HSEsol run on (110)-oriented HfCoNiIn surface in F-43m, cubic, film thickness 4.4 Å finished: magnetic moment = 0.12 μB per atom
HSE06 hybrid DFT run on Cs4RhO4 in I4/m, (100) surface, 17.2 Å film (remark: not the ground state) finished: magnetic moment = 0.33 μB per atom
r2SCAN+rVV10 run on Sn2NiF6 in P-3, trigonal finished: magnetic moment = 0.22 μB per atom
BEEF-vdW run on Co3PtNi2, (100) film, about 11 Å thick (on the ordered crystal's own axes), with Fe for the outermost Ni finished: magnetic moment = 1.40 μB per atom
PBEsol+U+SOC run on CrAlSe3 in P2_1/m, monoclinic finished: magnetic moment = 0.60 μB per atom
GAM run on Co2NiAg in P4mm, (110) surface, 5.5 Å film finished: magnetic moment = 1.07 μB per atom
r2SCAN meta-GGA run on (110)-oriented Heusler TiFe2Ga surface, film thickness 4.1 Å finished: magnetic moment = 0.66 μB per atom
r2SCAN meta-GGA run on (010)-oriented double perovskite MgLa2IrO6 surface, film thickness 8.4 Å finished: magnetic moment = 0.10 μB per atom
HSE12s run on FeIr5 in Cm, monoclinic finished: magnetic moment = 0.93 μB per atom
TASK run on NdFe2Si2 in I4/mmm finished: magnetic moment = 1.61 μB per atom
DFT (PBEsol) run on (11-20)-oriented Ru2Ni3Cu2 surface in R3m, rhombohedral, film thickness 3.9 Å finished: magnetic moment = 0.20 μB per atom
HSE06 hybrid DFT run on V6AlSn in Pm-3, cubic finished: magnetic moment = 0.34 μB per atom
DFT (PBEsol) run on CeAu2Ge2 in Fmmm finished: magnetic moment = 0.15 μB per atom; vs experiment: CeAu2Ge2 (ThCr2Si2-type tetragonal, I4/mmm): saturation moment per atom 0.372 μB (single crystal, in a saturating field, 2 K, magnetisation isotherm)
r2SCAN meta-GGA run on CoNi2 in P-3m1, trigonal finished: magnetic moment = 1.06 μB per atom
LDA+U run on (100)-oriented KH2MnPO5 surface in Pmn2_1, orthorhombic, film thickness 11.3 Å (remark: not the ground state) finished: magnetic moment = 0.50 μB per atom
HSE06 hybrid DFT run on (110)-oriented TaNb2Mn3 surface in P4/mmm, tetragonal, film thickness 6.4 Å finished: magnetic moment = 0.80 μB per atom
r2SCAN meta-GGA run on Fe2Co2Al in R-3m, (0001) surface, 12.3 Å film finished: magnetic moment = 1.71 μB per atom
r2SCAN+D3(BJ)-ATM run on ZrVAg2Ga4 in P4mm, tetragonal finished: magnetic moment = 0.26 μB per atom
r2SCAN+rVV10 run on (11-20)-oriented CrAlF6 surface in R-3, rhombohedral, film thickness 12.4 Å finished: magnetic moment = 0.38 μB per atom
r2SCAN+rVV10 run on (11-20)-oriented CoNi3Cu4 surface in R3m, rhombohedral, film thickness 6.2 Å finished: magnetic moment = 0.52 μB per atom
HSE12s run on (110)-oriented Y3Co2Ni surface in P4/mmm, tetragonal, film thickness 7.0 Å finished: magnetic moment = 0.39 μB per atom
DFT (PBEsol) run on Ru3Co2Ni in P3m1, (11-20) surface, 5.3 Å film finished: magnetic moment = 0.72 μB per atom
HSE06 hybrid DFT run on (11-20)-oriented BaCo2F6 surface in P-31m, trigonal, film thickness 10.6 Å finished: magnetic moment = 0.67 μB per atom
HSE06 hybrid DFT run on (11-20)-oriented Hf2TiVN4 surface in R-3m, rhombohedral, film thickness 7.7 Å finished: magnetic moment = 0.15 μB per atom
HSE06 hybrid DFT run on (010)-oriented Sr2GdO4 surface in Pbam, orthorhombic, film thickness 10.0 Å finished: magnetic moment = 0.86 μB per atom
v2-sregTM run on ErV2Ga4 in I4/mmm, tetragonal finished: magnetic moment = 0.43 μB per atom
r2SCAN meta-GGA run on (11-20)-oriented PdCo2NiGe2 surface in P3m1, trigonal, film thickness 4.0 Å finished: magnetic moment = 0.64 μB per atom
DFT (PBEsol) run on LaVOSe2 in C2/m, monoclinic finished: magnetic moment = 0.40 μB per atom
optPBE-vdW run on (010)-oriented GdRu2B2 surface in Fddd, orthorhombic, film thickness 8.9 Å finished: magnetic moment = 1.40 μB per atom
r2SCAN meta-GGA run on MnFeCo4Ni4 in Pmm2 finished: magnetic moment = 1.69 μB per atom
r2SCAN meta-GGA run on (11-20)-oriented RuCo2Ni2Al5 surface in Cm, monoclinic, film thickness 8.1 Å finished: magnetic moment = 0.24 μB per atom
PBEsol+U run on (010)-oriented NiV2O6 surface in Amm2, orthorhombic, film thickness 8.0 Å finished: magnetic moment = 0.22 μB per atom